Computed values

Task: estimate the PBEsol result for pyrochlore Sc2Si2O7 (Fd-3m) (under an applied pressure of 6 GPa).
Answer: average volume per atom 8.9 Å^3/atom
Experimentally, Sc2Si2O7 (C2/m) at ambient pressure has a volume of 11.47 Å³/atom (diffraction).